Calculated properties

Calculations on orthorhombic Co₈Ge₃Si in Pmm2 with DFT (PBEsol) yield a volume per atom of 10.9 Å3/atom. Calculations on cubic CsPbF3 in Pm-3m with DFT (PBE) yield a volume per atom of 23.1 Å3/atom. In experiments on CsPbF3 (Pm-3m), the volume is 21.77 Å³/atom (diffraction). Calculations on orthorhombic H₂Hg₂SiO₅ in Imm2 with DFT (r2SCAN) yield a volume per atom of 14.4 Å3/atom. With DFT (PBE), we obtain for rhombohedral Bi₂FeAlO₆ in R3 (+1.5% (0001) biaxial strain) a volume per atom of 12.6 Å3/atom. Calculations on cubic Li₆ZnCl₈ in Fm3̄m with MACE-MPA-0 (machine-learned potential) yield a volume per atom of 18.5 Å3/atom. With PET-OMat-S (machine-learned potential), we obtain for monoclinic WSiC₂ in Cm (-1.6% (001) biaxial strain) a volume per atom of 11.5 Å3/atom. With DFT (PBE), we obtain for monoclinic ZnAl₂ZrN₄ in Pm a volume per atom of 12.3 Å3/atom. Calculations on trigonal InB₂As₃ in P3̄m1 with DFT (LDA) yield a volume per atom of 16.7 Å3/atom. With DFT (PBE), we obtain for trigonal CoAg₂Al₅ in P3̄m1 (uniaxial strain ε = +1.6% along [0001]) a volume per atom of 15.8 Å3/atom. Calculations on HfSiO4 in P-3m1 with RPBE yield a volume per atom of 23.0 Å3/atom. When HfSiO4 (I41/amd) is measured, the volume is 10.73 Å³/atom (diffraction). Calculations on tetragonal BaCaSn₂O₆ in I4̄2m with DFT (r2SCAN) yield a volume per atom of 13.3 Å3/atom. Calculations on orthorhombic sodium plumbite in P2₁2₁2₁ with MACE-MPA-0 (machine-learned potential) yield a volume per atom of 17.9 Å3/atom. Calculations on FeCo2Ni in R-3m with EAM (force field) yield a volume per atom of 11.2 Å3/atom. With DFT (PBE), we obtain for tetragonal Sr₃HfZrO₇ in I4mm a volume per atom of 15.2 Å3/atom. With MACE-MPA-0 (machine-learned potential), we obtain for cubic WAg in Pm3̄m (at a pressure of 8 GPa) a volume per atom of 16.0 Å3/atom. With DFT (LDA), we obtain for trigonal Li₂PbSnS₅ in P3m1 a volume per atom of 19.3 Å3/atom. With vdW-DF2, we obtain for orthorhombic WTiO₄ in Pmmm (+3% (100) biaxial strain) a volume per atom of 12.0 Å3/atom. Calculations on AgCu2Sn in P3m1 with PET-MAD-S 1.6 (machine-learned potential) yield a volume per atom of 15.8 Å3/atom. With DFT (PBE), we obtain for tetragonal Sr₂ZrTiO₆ in I4/m (-0.75% (001) biaxial strain) a volume per atom of 13.1 Å3/atom. With DFT (PBEsol), we obtain for monoclinic Ag₃In₃Sn₂ in Pm a volume per atom of 22.8 Å3/atom. Calculations on hexagonal Ga₂TeSe in P6̄m2 with MACE-MPA-0+D3(BJ) (machine-learned potential) yield a volume per atom of 27.0 Å3/atom. With PET-OMat-S (machine-learned potential), we obtain for monoclinic IrNi₇Si₈ in Cm a volume per atom of 12.5 Å3/atom. Calculations on orthorhombic Ga₃PAs₂ in Imm2 with TPSS yield a volume per atom of 22.3 Å3/atom. Calculations on monoclinic HgIn₂Te₄ in C2 with DFT (PBEsol) yield a volume per atom of 34.4 Å3/atom. When HgIn2Te4 (I-4) is measured, the volume is 33.81 Å³/atom (diffraction).